Calculated properties

InAl2NP2 in Imm2 by r2SCAN+rVV10 => computed largest energy gap near the Fermi level 1.292 eV, computed E_LUMO − E_HOMO 1.292 eV
MnSrF5 in C2/c, No. 15 by hybrid DFT (HSE06) (remark: not the ground state; doubtful) => computed largest energy gap near the Fermi level 3.318 eV
ordered InSe0.5S0.5, two-dimensional (2D) nanosheet by hybrid DFT (HSE06) => computed largest energy gap near the Fermi level 2.448 eV, computed E_LUMO − E_HOMO 2.448 eV
Hg6CdMgSe8 in Amm2, No. 38, V(Se)^0 center (next to 1 Cd and 3 Hg), 32-atom cell by TASK => computed largest energy gap near the Fermi level 1.020 eV, computed E_LUMO − E_HOMO 1.020 eV
stannite-type SnZnCu2S4 by hybrid DFT (HSE06) => computed largest energy gap near the Fermi level 1.220 eV, computed E_LUMO − E_HOMO 1.220 eV
ordered In0.4Al0.6N in R3m, No. 160, V(Al)^0 center (site 2 of 3), 40-atom cell by hybrid DFT (HSE06) => computed largest energy gap near the Fermi level 1.383 eV, computed E_LUMO − E_HOMO 0.000 eV, total magnetic moment per cell 3 Bohr magnetons, highest spin moment of any atom 0.567 Bohr magnetons
ordered Sc0.625Ga0.375N in P2/m, No. 10 by hybrid DFT (HSE06) => computed largest energy gap near the Fermi level 2.186 eV, computed E_LUMO − E_HOMO 2.186 eV
SnS2 in R-3m, No. 166 by hybrid DFT (HSE06) => computed largest energy gap near the Fermi level 2.257 eV, computed E_LUMO − E_HOMO 2.257 eV; vs experimental value: SnS2 (2H polytype, hexagonal layered, P-3m1): band gap 2.25 eV (single crystal, 300 K, FTIR optical absorption)
Al4SrO7 in C2/c, No. 15, vanadium-on-strontium substitution, 1 in 4 by PBEsol0 => computed largest energy gap near the Fermi level 4.159 eV, computed E_LUMO − E_HOMO 4.159 eV, total magnetic moment per cell 3 Bohr magnetons, highest spin moment of any atom 2.506 Bohr magnetons; vs experimental value: Al4SrO7 (C2/c): optical gap 5.11 eV (powder, doped with 15% Dy3+, combustion synthesis, UV absorption)
RhRb3F6 in P-1, No. 2, Rb(i)^0 center, 30-atom cell by hybrid DFT (HSE06) => computed largest energy gap near the Fermi level 2.974 eV, computed E_LUMO − E_HOMO 2.974 eV, total magnetic moment per cell 1 Bohr magnetons, highest spin moment of any atom 0.861 Bohr magnetons
beta-TaNO, As(N) center, 1 in 16 by hybrid DFT (HSE06) => computed largest energy gap near the Fermi level 1.986 eV, computed E_LUMO − E_HOMO 1.986 eV; vs experimental value: undoped TaNO (P21/c): band gap 2.5 eV (approximate value)
AlInCu2SSe3 in P1, No. 1 by DFT (PBEsol) => computed largest energy gap near the Fermi level 0.385 eV, computed E_LUMO − E_HOMO 0.385 eV
ordered SnS1.6Se0.4 in P-3m1, No. 164, Cl(S) center (site 3 of 4), 1 in 24 by HSE06+D3(BJ) (remark: doubtful) => computed largest energy gap near the Fermi level 1.268 eV, total magnetic moment per cell 0.500 Bohr magnetons, highest spin moment of any atom 0.056 Bohr magnetons; vs experimental value: undoped SnS1.6Se0.4 (alloy, P-3m1): optical gap 1.9 eV (300 K, piezoreflectance)
B1 MgSe, Co(Mg) center, 1 in 27 by DD-PBE0 (remark: doubtful) => computed largest energy gap near the Fermi level 2.468 eV; vs experimental value: undoped MgSe (zinc blende, F-43m): band gap 4.05 eV (300 K)
GaIn3P3As in Amm2, No. 38, V(P)^0 center (next to 1 Ga and 3 In), 32-atom cell by hybrid DFT (HSE06) (remark: doubtful: a missing or small moment may come from starting with too little spin, or none) => computed largest energy gap near the Fermi level 0.808 eV, total magnetic moment per cell 0.000 Bohr magnetons, highest spin moment of any atom 0.000 Bohr magnetons
MgAg2SiSSe3 in Cm by hybrid DFT (HSE06) => computed largest energy gap near the Fermi level 1.895 eV, computed E_LUMO − E_HOMO 1.895 eV
ordered In0.75Al0.25As in I-42m, No. 121, As(Al)^0 center, 40-atom cell by DFT (LDA) => computed largest energy gap near the Fermi level 0.291 eV, computed E_LUMO − E_HOMO 0.291 eV
BiFeO3 in R-3 by DFT (PBEsol) => computed largest energy gap near the Fermi level 0.394 eV, computed E_LUMO − E_HOMO 0.394 eV
Sn2Zn3CdO8 in R-3m, No. 166, Cd(Zn)^0 center, 28-atom cell by DFT (r2SCAN) => computed largest energy gap near the Fermi level 0.949 eV, computed E_LUMO − E_HOMO 0.949 eV
AlGa2BAs4 in P-42m, No. 111, Ge(Al) center, 1 in 8 by WC => computed largest energy gap near the Fermi level 0.631 eV, computed E_LUMO − E_HOMO 0.000 eV
PtSi3As2 in P1, No. 1 by hybrid DFT (HSE06) => computed largest energy gap near the Fermi level 0.770 eV, computed E_LUMO − E_HOMO 0.770 eV
HgK2SeTe in P21/m, No. 11, S(Se) center, 1 in 6 by DD-r2SCANH => computed largest energy gap near the Fermi level 2.088 eV, computed E_LUMO − E_HOMO 2.088 eV
Al3In4P2As5 in Cm, No. 8 by DFT (LDA) => computed largest energy gap near the Fermi level 0.303 eV, computed E_LUMO − E_HOMO 0.303 eV
SrZnO2 in P3121, F substituting for O, 1 in 18 by DFT (PBEsol) => computed largest energy gap near the Fermi level 2.065 eV, computed E_LUMO − E_HOMO 0.000 eV; vs experimental value: SrZnO2 (Pnma): band gap 3.95 eV (nanostructure, optical absorption edge)